1. α-CaF$_{2}$: DFT (PBEsol) cell volume per atom 13.3 Å³ per atom; vs experiment: volume = 13.59 Å³/atom (diffraction)
2. rock-salt ScP [Fm$\bar{3}$m]: PET-OMAD-S (machine-learned potential) cell volume per atom 18.0 Å³ per atom; vs experiment: volume = 18.74 Å³/atom (diffraction)
3. nickeline (NiAs) [P63/mmc]: DFT (PBEsol) cell volume per atom 13.9 Å³ per atom; vs experiment: volume = 14.07 Å³/atom (diffraction)
4. Li$_{4}$Cl$_{3}$F [Pm$\bar{3}$m]: PET-OMAD-S (machine-learned potential) cell volume per atom 14.6 Å³ per atom
5. ZrSi$_{2}$ [Fddd]: DFT (PBE) cell volume per atom 16.6 Å³ per atom; vs experiment: ZrSi2 (Cmcm): volume = 16.79 Å³/atom (diffraction)
6. A15 V3Sb [Pm-3n]: LAK cell volume per atom 15.3 Å³ per atom; vs experiment: volume = 15.07 Å³/atom (diffraction)
7. AgRh$_{3}$ [Pm$\bar{3}$m]: DFT (PBE) cell volume per atom 15.0 Å³ per atom
8. full-Heusler HfNi2Sn [Fm-3m]: DFT-LDA cell volume per atom 14.4 Å³ per atom; vs experiment: volume = 15.19 Å³/atom (diffraction)
9. Au [Fm$\bar{3}$m]: r2SCAN meta-GGA cell volume per atom 17.6 Å³ per atom; vs experiment: volume = 16.96 Å³/atom (diffraction)
10. NaCl-type SnAs, +1% uniaxial strain parallel to [001]: r2SCAN meta-GGA cell volume per atom 23.9 Å³ per atom
11. cubic ZnS, under biaxial strain of +3% in the (001) plane: DFT-LDA cell volume per atom 18.9 Å³ per atom; vs experiment: unstrained ZnS (F-43m): volume = 19.78 Å³/atom (diffraction)
12. CuAu-ordered Ga$_{2}$PAs [P$\bar{4}$m2], under biaxial strain of -1% in the (001) plane: PET-OMAD-S (machine-learned potential) cell volume per atom 21.1 Å³ per atom
13. HfMoCN [P3m1]: r2SCAN meta-GGA cell volume per atom 11.2 Å³ per atom
14. HfTiGe [R3m]: DFT (PBEsol) cell volume per atom 19.2 Å³ per atom
15. SnSiO$_{4}$ [Cmmm]: rigid-ion Morse (force field) cell volume per atom 10.1 Å³ per atom
16. NbV$_{3}$ [Fm$\bar{3}$m]: BLYP cell volume per atom 15.3 Å³ per atom
17. rutile IrO$_{2}$, at 6 GPa: DFT-LDA cell volume per atom 10.1 Å³ per atom; vs experiment: IrO2 (P42/mnm) at ambient pressure: volume = 10.68 Å³/atom (diffraction)
18. TiMo [Pm-3m]: DFT (PBEsol) cell volume per atom 15.3 Å³ per atom
19. layered LiRhO2 [R-3m], +0.8% uniaxial strain along [11-20]: DFT (PBEsol) cell volume per atom 9.4 Å³ per atom
20. rock-salt MgS [Fm$\bar{3}$m]: revPBE+D3(BJ) cell volume per atom 16.7 Å³ per atom; vs experiment: volume = 17.61 Å³/atom (diffraction)
21. SnSi$_{3}$O$_{8}$ [Immm]: SCAN cell volume per atom 8.8 Å³ per atom
22. Pb$_{4}$Se$_{3}$S [Pm$\bar{3}$m]: DFT-LDA cell volume per atom 26.8 Å³ per atom
23. ZrScN$_{2}$ [P4/mmm]: DFT (PBEsol) cell volume per atom 11.5 Å³ per atom
24. HfO$_{2}$ [P3$_{2}$21]: DFT-LDA cell volume per atom 23.4 Å³ per atom; vs experiment: HfO2 (P21/c): volume = 11.53 Å³/atom (diffraction)
25. defect chalcopyrite CdGa$_{2}$S$_{4}$: DFT-LDA cell volume per atom 21.5 Å³ per atom; vs experiment: volume = 22.37 Å³/atom (diffraction)
26. ZrPt3 [P63/mmc]: EAM (force field) cell volume per atom 17.6 Å³ per atom; vs experiment: ZrPt3 (Pm-3m): volume = 15.88 Å³/atom (diffraction)
27. rock-salt ScAs [Fm-3m]: DFT (PBEsol) cell volume per atom 19.9 Å³ per atom; vs experiment: volume = 20.39 Å³/atom (diffraction)
28. w-AlN, -0.75% uniaxial strain parallel to [11$\bar{2}$0]: rSCAN cell volume per atom 10.3 Å³ per atom; vs experiment: unstrained AlN (P63mc): volume = 10.43 Å³/atom (diffraction)
29. Ga$_{2}$S$_{3}$ [R$\bar{3}$c]: PET-OMAD-S (machine-learned potential) cell volume per atom 18.0 Å³ per atom; vs experiment: Ga2S3 (Cc): volume = 21.34 Å³/atom (294 K, diffraction)
30. Nb3In [Pm-3n]: rev-vdW-DF2 cell volume per atom 18.8 Å³ per atom; vs experiment: volume = 18.64 Å³/atom (diffraction)
31. rock-salt BaTe: r2SCAN meta-GGA cell volume per atom 44.0 Å³ per atom; vs experiment: volume = 42.62 Å³/atom (diffraction)
32. rock-salt CaO [Fm-3m], at 15 GPa: PBE+D3 cell volume per atom 12.5 Å³ per atom; vs experiment: CaO (Fm-3m) at ambient pressure: volume = 13.91 Å³/atom (diffraction)